crystal & symmetry & system & functional & remark & result & experiment \\
\hline
Ga1 In1 N2 & P$\bar{4}$m2 & - & PBEsol & - & bulk modulus 159 GPa & - \\
B1 scandium monosulphide & - & uniaxially strained by +2.25% along [110] & PET-MAD-S 1.6 (machine-learned potential) & - & energy relative to the unstrained cell 3.372 meV/atom; uniaxial stress, positive in tension 2.621 GPa & - \\
Hf1 N2 Zr1 & P4/mmm & - & MACE-MPA-0 (machine-learned potential) & - & volume 11.9 Å³/atom & - \\
rock-salt scandium monoarsenide & Fm$\bar{3}$m & - & PBEsol & - & Poisson's ratio (Hill average) 0.246; longitudinal speed of sound in a polycrystal 5.808 km/s; transverse speed of sound in a polycrystal 3.371 km/s; elastic Debye temperature 411.5 K & - \\
Al2 Ga1 N4 Sc1 & P$\bar{4}$2m & - & GW (G0W0 from PBE) & - & computed band gap 4.20 eV & - \\
C3 Ta1 Ti1 W1 & I4mm & - & PBEsol & - & lowest optical phonon at the zone centre (negative if imaginary) 123.3 cm⁻¹ & - \\
KTaO$_3$ (potassium metatantalate) & Pm$\bar{3}$m & +1.5% (001) biaxial strain, out-of-plane dimension fixed & HSE06@PBE & - & computed band gap 3.85 eV & KTaO3 (Pm-3m): band gap = 3.6 eV (n-type) \\
C2 Si1 Ti1 & P3m1 & - & PBEsol & doubtful & static dielectric constant 23.3 & - \\
B2 WMo & Pm$\bar{3}$m & - & optB86b-vdW & - & volume 15.8 Å³/atom & - \\
Ga2BP3 & P3m1 & - & PBE & - & transverse speed of sound in a polycrystal 3.974 km/s; elastic Debye temperature 499.8 K & - \\
AlN (aluminium nitride) & - & uniaxially strained by +1.2% along [1$\bar{1}$00] & MEAM (force field) & - & energy relative to the unstrained cell 0.869 meV/atom; uniaxial stress, positive in tension 2.233 GPa & - \\
fluorite-type strontium difluoride & - & at p = 12 GPa & LDA & - & volume 13.6 Å³/atom & SrF2 (Fm-3m) at ambient pressure: volume = 16.26 Å³/atom (diffraction) \\
zinc-blende CdTe & F-43m & +1.2% biaxial strain in the (001) plane & r2SCAN & - & electron effective mass 0.09 m_e & unstrained CdTe (zincblende, F-43m): electron mass = 0.096 m_e (298 K) \\
zinc-blende boron nitride & - & -2% equibiaxial strain in (110) & PET-MAD-S 1.6 (machine-learned potential) & - & mean lattice thermal conductivity at 300 K 979.0 W/(m K); mean lattice thermal conductivity at 300 K with a single isotope of each element 1911 W/(m K) & unstrained BN (cubic, F-43m): thermal conductivity = 6 W/(cm K), or 600 W/(m K) (300 K) \\
N4 Nb3 Ta1 & P$\bar{6}$m2 & - & PBEsol & - & formation energy -1.30 eV/atom & - \\
ZnTe (zinc telluride) & - & +0.8% equibiaxial strain in (001) & r2SCAN & - & energy relative to the unstrained cell 0.788 meV/atom; mean in-plane stress, positive in tension 0.514 GPa & - \\
β-lithium aluminide & - & - & PBEsol & doubtful & resistivity at 300 K 34.8 μΩ cm & resistivity = 21 μΩ cm (295 K) \\
N4 Ti3 Zr1 & Pm$\bar{3}$m & - & PET-OMAD-S (machine-learned potential) & - & volume 10.0 Å³/atom & - \\
chalcopyrite copper aluminum selenide & I$\bar{4}$2d & - & PET-OMAD-S (machine-learned potential) & - & volume 21.3 Å³/atom & volume = 21.54 Å³/atom (diffraction) \\
rock-salt lanthanum monosulphide & Fm$\bar{3}$m & -1.6% equibiaxial strain in (001) & PBE & - & volume 24.7 Å³/atom & unstrained LaS (Fm-3m): volume = 25.08 Å³/atom (diffraction) \\
rhombohedral yttrium oxide fluoride & - & - & GW (G0W0 from PBE) & - & computed smallest direct gap 7.159 eV & band gap = 7.2 eV (powder) \\
antiperovskite Sc$_3$InC & - & in the unit cell of Sc$_3$AlC & PBEsol & - & mean distance to the nearest neighbour 2.421 Å; mean distance from the In site to its 12 nearest neighbours 3.162 Å & - \\
A15 Nb$_3$Ga & - & in the unit cell of Nb$_3$Sn & r2SCAN & - & computed band gap 0.00 eV & unstrained Nb3Ga (Pm-3n): band gap = 0 eV (a metal, no gap) \\
Ti2AlB & P63/mmc & on the lattice of Ti2AlC & PBEsol & - & computed band gap 0.00 eV & - \\